{"compound": "Au2In3Sb2", "space_group": "Fmm2, no. 42", "system": "at a pressure of 2 GPa", "method": "PBEsol", "a [Å]": 4.451, "lattice parameter b [Å]": 4.862, "c lattice constant [Å]": 28.71, "ρ [g/cm3]": 10.50, "nearest-neighbor distance averaged over all atoms [Å]": 2.915, "minimum distance from Au to its nearest neighbors [Å]": 2.849}
{"compound": "Mg6Zn3HgS2Te8", "space_group": "Cm", "system": "-2% biaxial strain in the (100) plane", "method": "PET-MAD-S 1.6+D3(BJ) (machine-learned potential)", "strain energy [meV per atom]": 5.931, "average in-plane stress (σxx + σyy)/2 (tensile > 0) [GPa]": -1.644}
{"compound": "C4H4N8O2", "space_group": "P21/c, no. 14", "system": "at a pressure of 6 GPa", "method": "PET-OMAD-S+D3(BJ) (machine-learned potential)", "wavenumber of the lowest-lying optical phonon at the Brillouin zone centre (negative if imaginary) [cm-1]": 88.85}
{"compound": "C4H6N6O3", "space_group": "C2/c, no. 15", "system": "at a pressure of 2 GPa", "method": "r²SCAN+D3(BJ)-ATM", "volume per atom [Å³/atom]": 9, "experimental value": "C4H6N6O3 (C2/c) at ambient pressure: volume = 9.76 Å³/atom (100 K, diffraction)"}